Formula & Symmetry & Case & Functional & Remark & Bulk modulus B0 [GPa] & experiment \\
\hline
orthorhombic YInHf2O7 & Imma & at the lattice parameters of YInIr2O7 & r2SCAN & - & 263 & - \\
hexagonal FeCo3Ni3 & P63/m & - & EAM (force field) & - & 165 & - \\
LiNbRuPb & F-43m & - & r2SCAN & - & 152 & - \\
orthorhombic KIn3I4 & Cmmm & - & PBEsol & - & 17 & - \\
tetragonal Cd4SSe2Te & I-42m & - & PET-OMat-S (machine-learned potential) & - & 44 & - \\
Ni6Cu2SnPb11 & Pm & - & MACE-MPA-0 (machine-learned potential) & - & 60 & - \\
hexagonal YAuSi & P63/mmc & at the lattice parameters of YCuSi & r2SCAN & - & 164 & - \\
rhombohedral CdSnCl6 & R-3 & - & SevenNet-0+D3(BJ) (machine-learned potential) & - & 31 & - \\
rhombohedral YLa3O6 & R-3 & - & MACE-MPA-0 (machine-learned potential) & - & 84 & - \\
tetragonal KAlSe2 & I4/mcm & - & r2SCAN & - & 28 & - \\
Fe2CrCSn & P4/mmm & - & r2SCAN & doubtful & 135 & - \\
orthorhombic Rh5Ni & Cmmm & - & SevenNet-0 (machine-learned potential) & - & 266 & - \\
AlB2-type chromium diboride & - & - & r2SCAN & - & 245 & bulk modulus 240.2 GPa (single crystal, 300 K, rectangular parallelepiped resonance) \\
tetragonal ReCr8 & I4/mmm & - & PET-OMat-S (machine-learned potential) & - & 221 & - \\
TiTa2Mo & Immm & - & EAM (force field) & - & 178 & - \\
cubic Mg4La4Li3CdIn4 & P-43m & - & HSE06 & - & 44 & - \\
tetragonal V7Mo & P4/mmm & - & PET-OMAD-S (machine-learned potential) & - & 173 & - \\
tetragonal Hf2Co2Pt & P4/mbm & - & r2SCAN & - & 176 & - \\
tetragonal NiTeO & P4/nmm & - & PET-OMat-S (machine-learned potential) & doubtful: it relaxed to a cell whose proportions differ from the given one's by over 8% & 57 & - \\
tetragonal ScPd5Al4 & P4/mmm & - & r2SCAN & - & 155 & - \\
rhombohedral KNbO3 & R3m & - & vdW-DF-cx & - & 136 & KNbO3 (orthorhombic, Amm2): bulk modulus 143 GPa (300 K, isothermal, Murnaghan fit to 12 GPa, high-pressure X-ray diffraction) \\
cubic MoCo4Pt & F-43m & - & EAM (force field) & - & 205 & - \\
tetragonal Np2Rh2Zn & P4/mbm & - & PET-OMat-S (machine-learned potential) & - & 109 & - \\
ScPt2Zn2 & P4/mmm & on the lattice of LaPt2Zn2 & r2SCAN & - & 74 & - \\